We ran HSE06 on KTaTeO6 (P41, tetragonal) and found that its calculated band gap is 3.91 eV. We ran r2SCAN on the (100) facet of B20 PdAl and found that its surface energy is 1.52 J/m². When AlCrTa2O8 (Cmm2, orthorhombic) is calculated with PBE0, the formation energy is -2.88 eV per atom. When Sr2NF (R-3m, rhombohedral) is calculated with HSE06, the net magnetic moment is 0.00 μB per atom. When the (20-1) facet of ScHf3TiMoN6 (C2, monoclinic) is calculated with r2SCAN, the surface energy is 2.08 J/m². When RbTaMoSe2S2 (Pmm2, orthorhombic) is calculated with r2SCAN+rVV10, the formation energy is -1.17 eV per atom. We ran r2SCAN+rVV10 on RbKCuP (Pnma, orthorhombic) and found that its formation energy is -0.37 eV per atom. When Ba7Ca8AgO16 (Pm) is calculated with r2SCAN, the density is 4.91 g/cm³, the energy above competing phases is 119 meV/atom and the cohesive energy is 5.21 eV/atom. When Ga6Al7SbAs14 (R3, rhombohedral) (without spin polarization) is calculated with r2SCANh, the formation energy is -0.47 eV per atom. We ran r2SCAN+rVV10 on Ta4SbAs3 (Pmm2) and found that its net magnetic moment is 0.00 μB per atom. We ran r2SCAN on La3Co4Si2B2I (I-4m2, tetragonal) and found that its volume is 18.7 Å³ per atom. When the (001) surface of NbCuAg (P4/nmm) is calculated with RPBE, the adsorption energy of O by RPBE is 2.13 eV. When CaIn2S4 (Pnma, orthorhombic) is calculated with r2SCAN+rVV10, the formation energy is -1.26 eV per atom. We ran r2SCAN on Ba2Sc2O5 (Ima2, orthorhombic) and found that its formation energy is -3.41 eV per atom. When Sc2CF2 (P-3m1, trigonal) is calculated with G0W0 from r2SCAN, the calculated least direct gap by G0W0 with spin-orbit coupling is 2.56 eV and the calculated excess of the least direct gap over the band gap by G0W0 with spin-orbit coupling is 0.41 eV. We ran r2SCANh on Sr16PdTi7O32 (P4/mmm, tetragonal) and found that its volume is 13.5 Å³ per atom. When MnFeCrO4 (Imma, orthorhombic) is calculated with r2SCAN+U, the largest atomic moment is 3.98 μB, the magnetisation is 0.46 T and the lead of parallel spins over the best other order is -107 meV per magnetic atom. As measured, MnFeCrO4 (spinel, Fd-3m) has a saturation moment per atom of 0.03 μB. When Y18MnMo5O36 (P-3, trigonal) is calculated with r2SCAN+U, the volume is 14.2 Å³ per atom. When the (111) facet of Hf6Zn6N (Fd-3m, cubic) is calculated with r2SCAN (remark: on the second side of (111), next to Hf and Zn), the energy of H2's fragments side by side in r2SCAN is -1.71 eV. We ran HSE06 on Na2SrV4O12 (P4/nbm) and found that its calculated least direct gap is 4.75 eV, its density is 3.10 g/cm³ and its energy above competing phases is -16 meV/atom. When Sr2MgO2Br2 (I4/mmm, tetragonal) is calculated with HSE06, the calculated least direct gap is 5.64 eV. We ran r2SCAN on Mg2WMo5Se8 (P1, triclinic) and found that its calculated band gap is 1.39 eV. We ran r2SCAN on HfZrC2 (R-3m) and found that its bulk modulus is 238 GPa. We ran r2SCAN+rVV10 on K2S (Pnma, orthorhombic) and found that its formation energy is -1.26 eV per atom. When K2S (Fm-3m) is measured, the formation enthalpy is -380.6 kJ/mol, or -1.315 eV/atom (powder, 298.15 K, National Bureau of Standards selected value from evaluated thermochemical measurements). When the (110) surface of Ni2Mn2Th5N9 (Immm) is calculated with r2SCAN+rVV10, the surface energy is 1.81 J/m². When Cs2NbI4F2 (I4/mmm, tetragonal) is calculated with HSE06, the calculated band gap is 2.70 eV. We ran r2SCAN+rVV10 on ZnBe2SeS2 (Cmc21, orthorhombic) and found that its shear modulus is 51 GPa and its Young's modulus is 128 GPa. When AcPdTl (P-62m, hexagonal) is calculated with r2SCAN, the net magnetic moment is 0.00 μB per atom. We ran r2SCAN on the (110) facet of PtGa (P213, cubic) and found that its work function is 4.79 eV. We ran r2SCAN on HgZr3N2 (P-6m2, hexagonal) and found that its net magnetic moment is 0.00 μB per atom. We ran r2SCAN+rVV10 on MgCO3 (Cmcm, orthorhombic) and found that its formation energy is -2.22 eV per atom. As measured, MgCO3 (trigonal, R-3c) has a formation enthalpy of -1096 kJ/mol. We ran HSE06 on La3YO3(O2)3 (P-1, triclinic) and found that its calculated band gap is 5.09 eV.